DFT results

crystal	space group	system	functional	remark	result	measured
Cr2Te3	R-3, rhombohedral	-	revPBE	doubtful: it includes the strain energy of another functional's geometry	ΔEf -0.25 eV/atom	-
Na2TaO3	C2/m, monoclinic	substitutional Cd impurity at the Na site (site 2 of 3), substitution level 1/12	r2SCAN meta-GGA	-	lattice constant a 5.524 Å; lattice constant b 9.120 Å; c-axis lattice parameter 5.928 Å; average distance from the impurity site to the 6 nearest atoms 2.428 Å; change in cell volume per atom 2.112 %	-
zinc-blende Sn0.5Si0.5	-	-	HSE06@PBE	-	computed band gap Eg 0.92 eV	-
InGaAlN3	P21	-	PBE+D3	-	effective mass of electrons 0.19 m_0	-
MoPtS3Se	Pm, monoclinic	isolated sheet, 3 ML	optB88-vdW	-	net spin moment 0.00 Bohr magnetons per atom	-
alpha-cristobalite SiO2(001) surface	P4_12_12, tetragonal	film thickness 5.2 Å	DFT (PBE)	-	conduction band minimum below the vacuum level 4.33 eV	SiO2 (amorphous): electron affinity 0.9 eV (300 K, approximate)
ordered Si0.125Ge0.875	P-43m, cubic	-	HSEsol	-	computed band gap Eg 0.80 eV	-
SnSSe	P2/m	sheet, 2 layers	PBE+D3(BJ)	-	conduction band minimum below the vacuum level 5.31 eV	-
rock-salt LaSe(001) surface	Fm-3m, cubic	film thickness 18.3 Å	DFT (PBEsol)	-	work function Φ 2.55 eV	-
ordered Sn0.5Si0.5O2	-	(010)-oriented slab, ~9 Å slab cut parallel to {100} of the tetragonal parent structure, with S occupying the outermost O sites	HSE06 hybrid DFT	-	conduction band minimum below the vacuum level 3.81 eV	-
In3Al2P5	Imm2	neutral P vacancy (site 1 of 3), 30-atom cell	DFT (PBE)	doubtful: the moment doesn't fit the electron count, so bands are partly filled on this k-mesh	computed largest gap near EF 0.842 eV; computed ε(lowest unoccupied) − ε(highest occupied) 0.000 eV	In3Al2P5 (alloy, P63mc): band gap 2.23 eV (nanostructure, 300 K, photoluminescence)
ordered Sc0.8Ga0.2N	R-3m, rhombohedral	substitutional In impurity at the Ga site, substitution level 1/4	DFT (PBEsol)	-	lattice constant a 3.158 Å; c-axis lattice parameter 38.21 Å; average distance from the impurity site to the 6 nearest atoms 2.251 Å; change in cell volume per atom 1.569 %	-